{"compound": "In7NP3As3", "space_group": "Imm2", "system": "+1.5% biaxial strain in the (001) plane", "method": "RPBE", "remark": "doubtful: the gap is so narrow that the bands may be crossed or inverted", "theoretical smallest valence-to-conduction band gap at the same k-point [eV]": 0.072}
{"compound": "marcasite-type osmium diantimonide", "method": "GLLB-SC", "average electron effective mass [m_e]": 0.64}
{"compound": "Be4TeSe3", "space_group": "P-43m", "method": "MACE-MPA-0 (machine-learned potential)", "ΔH_f [eV atom⁻¹]": -0.65}
{"compound": "ordered Hf0.25Zr0.25Ti0.5Si0.5Ge0.5", "space_group": "Pm", "system": "(100) biaxial strain, ε = -3%", "method": "DFT-r2SCAN", "theoretical energy gap [eV]": 0.00}
{"compound": "AgCuAl2", "space_group": "P2/m", "system": "(001) biaxial strain, ε = +2.4%", "method": "rev-vdW-DF2", "average v_F [10⁵ m/s]": 9.321, "strain energy [meV per atom]": 5.638, "mean in-plane stress σ_∥ (positive = tensile) [GPa]": 2.385}
{"compound": "Th2AlH4", "space_group": "I4/mcm", "method": "MACE-MPA-0 (machine-learned potential)", "G_H [GPa]": 59.68, "Hill-averaged Young's modulus [GPa]": 149.0, "stiffness matrix element C11 [GPa]": 160.9, "stiffness matrix element C12 [GPa]": 56.39, "stiffness matrix element C13 [GPa]": 59.84, "stiffness matrix element C33 [GPa]": 224.7}
{"compound": "beta-tin(II) sulfide", "space_group": "Cmcm", "system": "uniaxial strain ε = -2.4% along [001]", "method": "mBJ", "average electron effective mass [m_e]": 0.23, "experiment": "unstrained SnS (orthorhombic, Pnma): electron mass = 0.45 m_e (density-of-states)"}
{"compound": "ordered Cd0.5Hg0.5MnS2", "space_group": "P3m1", "method": "DFT-PBEsol", "remark": "not the ground state", "volume per atom [Å³ per atom]": 23.1}
{"compound": "MnPdCoPt5", "space_group": "Pmm2", "system": "at the lattice parameters of MnPdCoNi5", "method": "DFT-PBE", "electronic density of states near the Fermi level (within about 0.2 eV) [states/eV per atom]": 1.075, "spin polarization ratio near the Fermi energy [%]": 27.21, "maximum local spin moment [μ_B]": 2.139}
{"compound": "TiMoN2", "space_group": "P3m1", "system": "(10-10) biaxial strain, ε = -3%", "method": "PET-MAD-S 1.6 (machine-learned potential)", "strain energy [meV per atom]": 33.31, "mean in-plane stress σ_∥ (positive = tensile) [GPa]": -18.09}
{"compound": "HfZrNiGe4", "space_group": "Cmcm", "method": "DFT-PBE", "maximum local spin moment [μ_B]": 0.000}
{"compound": "W2MoReS8", "space_group": "P-6m2", "system": "[1-100]–[0001] shear strain: +4.5%", "method": "GFN1-xTB (tight binding)", "remark": "doubtful: it relaxed to a cell whose proportions differ from the given one's by over 8%", "theoretical energy gap [eV]": 0.00}
{"compound": "Re4Ag", "space_group": "I4/mmm", "method": "DFT-PBEsol", "volume per atom [Å³ per atom]": 15.0}
{"compound": "Y3InGa2N6", "space_group": "P3m1", "method": "AM05", "average electron effective mass [m_e]": 0.20}
{"compound": "IrPt", "space_group": "Pm-3m", "system": "at the lattice parameters of CoPt", "method": "MACE-MPA-0 (machine-learned potential)", "stiffness matrix element C11 [GPa]": 230.9, "stiffness matrix element C12 [GPa]": 569.7, "stiffness matrix element C44 [GPa]": 226.1}
{"compound": "HgZnS2", "space_group": "P63mc", "method": "DFT-PBE", "incompressibility [GPa]": 58}
{"compound": "ordered PdGe0.5Si0.5", "space_group": "P21/m", "system": "uniaxial strain ε = +2.25% along [010]", "method": "DFT-PBE", "electronic density of states near the Fermi level (within about 0.2 eV) [states/eV per atom]": 0.273}
{"compound": "Ga3ScO6", "space_group": "R-3", "system": "R-3 order with 50% unlike pairs", "method": "MACE-MPA-0+D3(BJ) (machine-learned potential)", "polycrystalline shear wave velocity [km/s]": 3.746, "elastic-constant Debye temperature T_D [K]": 574.2}
{"compound": "MgPb2SSe2", "space_group": "P-3m1", "method": "DFT (LDA)", "remark": "doubtful: the gap is so narrow that the bands may be inverted", "average electron effective mass [m_e]": 0.23}
{"compound": "ordered TlGaS0.5Se1.5", "space_group": "P3m1", "method": "PBE+D3(BJ)", "ΔH_f [eV atom⁻¹]": -0.33}
{"compound": "inverse spinel magnesium gallium oxide", "space_group": "Imma", "method": "GFN1-xTB (tight binding)", "incompressibility [GPa]": 120, "experiment": "MgGa2O4 (spinel, Fd-3m): bulk modulus = 192 GPa (derived from measured elastic constants)"}
{"compound": "AuAg2Sn", "space_group": "Fm-3m", "method": "PET-MAD-S 1.6 (machine-learned potential)", "lowest ω_opt(Γ) (< 0 if imaginary) [cm⁻¹]": 72.46}
{"compound": "beta-cuprous chloride", "method": "GFN1-xTB (tight binding)", "remark": "without LO-TO splitting", "highest Γ-point phonon frequency [cm⁻¹]": 256, "experiment": "CuCl (F-43m): highest zone-centre phonon = 166 cm⁻¹ (4.2 K, inelastic neutron scattering)"}
{"compound": "ordered Cd0.5Zn0.5O", "space_group": "Pmc21", "system": "uniaxial strain ε = +2% along [001]", "method": "RPBE", "theoretical smallest valence-to-conduction band gap at the same k-point [eV]": 0.147}